C5H4N2O2 (Pnma): theory against experiment

Volume. Calculations give 9.59 Å³/atom with r²SCAN+rVV10. Experiment gives 10.10 Å³/atom (150 K, diffraction).